Fe<sub>2</sub>InO<sub>6</sub>Sn [P1, No. 1] (at 600 K) was studied in r2SCAN+U, where its κ<sub>L</sub>,a equals 4.0 W/mK, its lattice thermal conductivity along the b axis equals 4.2 W/mK and its κ<sub>lat</sub> (c axis) equals 4.0 W/mK.
Ba2CoMoO6 [Fm-3m] (at 300 K) was studied in r2SCAN+U, where its lattice thermal conductivity κ<sub>L</sub> equals 5.7 W/mK, its isotopically pure κ<sub>ph</sub> equals 5.8 W/mK, its lattice thermal conductivity at a grain size of 100 nm equals 4.1 W/mK, its thermal diffusivity due to phonons equals 2.3 mm²/s, its C<sub>V</sub>/V equals 2.54 MJ/(m³ K) and its anharmonic linewidth/frequency (heat-capacity-weighted, %) equals 1.8.
Within DFT-r2SCAN, β-magnesium sulfate (at 300 K) is found to have a lattice thermal conductivity κ<sub>L</sub> of 5.7 W/mK, an isotopically pure κ<sub>ph</sub> of 5.8 W/mK, a lattice thermal conductivity at a grain size of 100 nm of 4.0 W/mK, a thermal diffusivity due to phonons of 2.5 mm²/s, a C<sub>V</sub>/V of 2.26 MJ/(m³ K) and an anharmonic linewidth/frequency (heat-capacity-weighted, %) of 1.9.
Er<sub>3</sub>GaNiS<sub>7</sub> [P6<sub>3</sub>, No. 173] (at 600 K) was studied in DFT-r2SCAN, where its κ<sub>L</sub>,a equals 0.77 W/mK, its lattice thermal conductivity along the b axis equals 0.77 W/mK and its κ<sub>lat</sub> (c axis) equals 1.2 W/mK.
O<sub>2</sub>Sc<sub>2</sub>Se [P6<sub>3</sub>/mmc, No. 194] (at 600 K) was studied in DFT-r2SCAN, where its lattice thermal conductivity κ<sub>L</sub> equals 6.3 W/mK, its isotopically pure κ<sub>ph</sub> equals 6.4 W/mK, its lattice thermal conductivity at a grain size of 100 nm equals 5.1 W/mK, its thermal diffusivity due to phonons equals 2.3 mm²/s, its C<sub>V</sub>/V equals 2.75 MJ/(m³ K) and its anharmonic linewidth/frequency (heat-capacity-weighted, %) equals 3.1.
Within r2SCAN+U, Ga<sub>2</sub>O<sub>7</sub>V<sub>2</sub> [C2/c, No. 15] (at 600 K) is found to have a κ<sub>L</sub>,a of 2.2 W/mK, a lattice thermal conductivity along the b axis of 2.0 W/mK and a κ<sub>lat</sub> (c axis) of 2.2 W/mK.
Within DFT-r2SCAN, Ca3Al2(SeO3)6 [R-3c] (at 300 K) is found to have a lattice thermal conductivity κ<sub>L</sub> of 3.1 W/mK, an isotopically pure κ<sub>ph</sub> of 3.1 W/mK, a lattice thermal conductivity at a grain size of 100 nm of 2.2 W/mK, a thermal diffusivity due to phonons of 1.4 mm²/s, a C<sub>V</sub>/V of 2.27 MJ/(m³ K) and an anharmonic linewidth/frequency (heat-capacity-weighted, %) of 1.8.
Within DFT-r2SCAN, CaIrO<sub>6</sub>Sc [P-31c, No. 163] (at 300 K) is found to have a κ<sub>L</sub>,a of 5.3 W/mK, a lattice thermal conductivity along the b axis of 5.3 W/mK and a κ<sub>lat</sub> (c axis) of 3.0 W/mK.
tetragonal zirconium oxysulfide [P4/nmm, No. 129] (at 600 K) was studied in DFT-r2SCAN, where its lattice thermal conductivity κ<sub>L</sub> equals 8.1 W/mK, its isotopically pure κ<sub>ph</sub> equals 8.2 W/mK, its lattice thermal conductivity at a grain size of 100 nm equals 6.6 W/mK, its thermal diffusivity due to phonons equals 2.9 mm²/s, its C<sub>V</sub>/V equals 2.84 MJ/(m³ K) and its anharmonic linewidth/frequency (heat-capacity-weighted, %) equals 2.1.
Within r2SCAN+rVV10, Ba<sub>2</sub>Ca<sub>2</sub>OSb<sub>2</sub> [I4/mmm, No. 139] (at 600 K) is found to have a κ<sub>L</sub>,a of 2.0 W/mK, a lattice thermal conductivity along the b axis of 2.0 W/mK and a κ<sub>lat</sub> (c axis) of 0.83 W/mK.
MgMnO<sub>6</sub>Te [P312, No. 149] (at 300 K) was studied in r2SCAN+U, where its lattice thermal conductivity κ<sub>L</sub> equals 13 W/mK, its isotopically pure κ<sub>ph</sub> equals 14 W/mK, its lattice thermal conductivity at a grain size of 100 nm equals 8.3 W/mK, its thermal diffusivity due to phonons equals 5.0 mm²/s, its C<sub>V</sub>/V equals 2.70 MJ/(m³ K) and its anharmonic linewidth/frequency (heat-capacity-weighted, %) equals 0.99.
Within DFT-r2SCAN, BiInLa<sub>2</sub>O<sub>7</sub> [Imma, No. 74] (at 600 K) is found to have a κ<sub>L</sub>,a of 2.4 W/mK, a lattice thermal conductivity along the b axis of 2.9 W/mK and a κ<sub>lat</sub> (c axis) of 2.5 W/mK.
Cu<sub>2</sub>S<sub>4</sub>TiZn [I-42m, No. 121] (at 300 K) was studied in DFT-r2SCAN, where its lattice thermal conductivity κ<sub>L</sub> equals 6.2 W/mK, its isotopically pure κ<sub>ph</sub> equals 6.3 W/mK, its lattice thermal conductivity at a grain size of 100 nm equals 2.9 W/mK, its thermal diffusivity due to phonons equals 3.1 mm²/s, its C<sub>V</sub>/V equals 1.98 MJ/(m³ K) and its anharmonic linewidth/frequency (heat-capacity-weighted, %) equals 2.4.
Mg<sub>2</sub>NiO<sub>3</sub> [P-3m1, No. 164] (at 600 K) was studied in r2SCAN+U, where its κ<sub>L</sub>,a equals 13 W/mK, its lattice thermal conductivity along the b axis equals 13 W/mK and its κ<sub>lat</sub> (c axis) equals 8.6 W/mK.
Within DFT-r2SCAN, NbO<sub>2</sub> (niobium dioxide) [P2<sub>1</sub>/c, No. 14] (at 300 K) is found to have a lattice thermal conductivity κ<sub>L</sub> of 9.0 W/mK, an isotopically pure κ<sub>ph</sub> of 9.0 W/mK, a lattice thermal conductivity at a grain size of 100 nm of 6.3 W/mK, a thermal diffusivity due to phonons of 3.3 mm²/s, a C<sub>V</sub>/V of 2.70 MJ/(m³ K) and an anharmonic linewidth/frequency (heat-capacity-weighted, %) of 1.9. In the lab, NbO2 (I41/a) shows a thermal conductivity of 2.9 W/(m K) (film, 52 nm, along c, 295 K, time-domain thermoreflectance).
BaIn<sub>6</sub>O<sub>12</sub>Sr<sub>2</sub> [P-6, No. 174] (at 300 K) was studied in DFT-r2SCAN, where its κ<sub>L</sub>,a equals 3.4 W/mK, its lattice thermal conductivity along the b axis equals 3.4 W/mK and its κ<sub>lat</sub> (c axis) equals 7.7 W/mK.